vdW-DF-cx predicts that double perovskite Ba2MnMoO6 has a highest spin magnetic moment among all atomic sites of 3.537 μ_B. As measured, it has an ordered moment of 3.87 μB (for Mn, 1.5 K, neutron powder diffraction).

DFT-r2SCAN predicts that BaCu3O4 (Cmmm) (remark: doubtful) has a highest spin magnetic moment among all atomic sites of 0.526 μ_B and a DOS within ~0.2 eV of EF of 0.406 states/eV per atom.

optB88-vdW predicts that manganous bromide (MnBr2) (P4/nbm, tetragonal) has a highest spin magnetic moment among all atomic sites of 4.367 μ_B. When MnBr2 (CdI2 type, P-3m1) is measured, the ordered moment is 5 μB (for Mn).

PBEsol+U gives Rb3MnO4 (I-42m) a highest spin magnetic moment among all atomic sites of 1.858 μ_B.

DFT-HSE06 gives Rb2NiF5 (P4/mmm, tetragonal) (spins alternating (100) planes) a highest spin magnetic moment among all atomic sites of 0.931 μ_B.

DFT-r2SCAN predicts that ZrV3O8 (Cm, monoclinic) has a highest spin magnetic moment among all atomic sites of 1.204 μ_B.

HISS predicts that tetragonal SRO327 (+2% biaxial strain in the (110) plane, other dimensions held) has a highest spin magnetic moment among all atomic sites of 1.321 μ_B.

DFT-PBEsol gives SrNiF4 (Cmcm, orthorhombic) (on the lattice of SrHgF4) a highest spin magnetic moment among all atomic sites of 1.728 μ_B.